Calculated properties

DFT-PBEsol run on Pb₂TiSnO₆ (Fm3̄m, No. 225) finished: calculated band gap = 2.58 eV
r²SCAN+D3(BJ) run on HSbSe2 (C2/m) finished: hole mass (harmonic mean over directions) = 0.734 m_e, median energy of the optical transitions = 3.720 eV
DFT-PBEsol run on CdPbP2 (P-4m2) finished: lowest optical phonon at the zone centre (negative if imaginary) = 47.26 cm⁻¹, reflectance at 589 nm = 33.88 %, refractive index at 589 nm = 3.230, extinction coefficient at 589 nm = 1.283, refractive index at 193 nm = 1.109, extinction coefficient at 193 nm = 2.336
SG4 run on Cu2HgGeS2Te2 (Fmm2) finished: density of states within about 0.2 eV of the Fermi level = 0.105 states/eV per atom
SOGGA run on ReO3-type titanium trifluoride finished: elastic constant C12 = 26.03 GPa, elastic constant C44 = 20.15 GPa, largest spin moment on one atom = 0.914 μB, Poisson's ratio (Hill average) = 0.316, longitudinal speed of sound in a polycrystal = 7.724 km/s, transverse speed of sound in a polycrystal = 4.008 km/s
r²SCAN+rVV10+SOC run on C₁₀H₁₀F₆IN₂P (C2/m, No. 12) finished: electron effective mass = 2.40 m_e
CHGNet 0.3.0+D3(BJ) (machine-learned potential) run on β-gallium(II) sulfide (remark: doubtful: it relaxed to a cell whose proportions differ from the given one's by over 8%) finished: volume = 20.7 Å³/atom [experiment: volume 21.57 Å³/atom (diffraction)]
r²SCAN+rVV10 run on Mn₅Co (Amm2, No. 38) finished: density of states within about 0.2 eV of the Fermi level = 1.219 states/eV per atom